First-principles data

B19 MoIr (Pmma), +2% biaxial strain parallel to (001), zero out-of-plane strain
functional: DFT (r2SCAN)
remark: doubtful: differences from other cells or methods may come from unequal k-meshes, smearings or other settings; without LO-TO splitting
highest zone-center phonon: 208 cm⁻¹

CaCu2SiS4 (I-42m)
functional: DFT (PBEsol)
remark: without LO-TO splitting
highest zone-center phonon: 511 cm⁻¹

CdSe (P42/mnm), +2.4% shear strain between [110] and [001]
functional: hybrid DFT (HSE06)
remark: without LO-TO splitting
highest zone-center phonon: 190 cm⁻¹

Mo3Rh2Cu3 (P-4m2)
functional: DFT (PBEsol)
remark: without LO-TO splitting
highest zone-center phonon: 235 cm⁻¹

CoSi (Pnma), -0.5% strain applied along the [010] axis
functional: SevenNet-0 (machine-learned potential)
remark: without LO-TO splitting
highest zone-center phonon: 401 cm⁻¹
observed: unstrained CoSi (B20 cubic, P213): highest zone-centre phonon 423.4 cm⁻¹ (single crystal, 40 K, inelastic neutron scattering)

Pb3S2Se (C2/c), -2.4% biaxial strain parallel to (001), zero out-of-plane strain
functional: PET-OMat-S (machine-learned potential)
remark: without LO-TO splitting
highest zone-center phonon: 214 cm⁻¹

In4AlPSb4 (I-4m2)
functional: DFT (r2SCAN)
remark: without LO-TO splitting
highest zone-center phonon: 317 cm⁻¹

Na2ScO6Br (R-3)
functional: hybrid DFT (HSE06)
remark: without LO-TO splitting
highest zone-center phonon: 812 cm⁻¹

CuCdZnO3 (P-3m1)
functional: DFT (r2SCAN)
remark: without LO-TO splitting
highest zone-center phonon: 481 cm⁻¹

RuNi2Al3 (P-3m1)
functional: SevenNet-l3i5 (machine-learned potential)
remark: without LO-TO splitting
highest zone-center phonon: 323 cm⁻¹

In7As2Sb5 (R3m)
functional: DFT (PBEsol)
remark: without LO-TO splitting
highest zone-center phonon: 204 cm⁻¹

Cd4ZnTe5 (I-4m2)
functional: PET-OMAD-S (machine-learned potential)
remark: without LO-TO splitting
highest zone-center phonon: 179 cm⁻¹

CuGeBi (F-43m)
functional: hybrid DFT (HSE06)
remark: without LO-TO splitting
highest zone-center phonon: 123 cm⁻¹

Cd4SSe2Te (P-4m2), under 2 GPa pressure
functional: PBEsol+D3(BJ)-ATM
remark: without LO-TO splitting
highest zone-center phonon: 282 cm⁻¹

LaSc2In (P4/mmm)
functional: DFT (r2SCAN)
remark: without LO-TO splitting
highest zone-center phonon: 187 cm⁻¹

Li5InO4 (P2/m)
functional: DFT (PBEsol)
remark: without LO-TO splitting
highest zone-center phonon: 614 cm⁻¹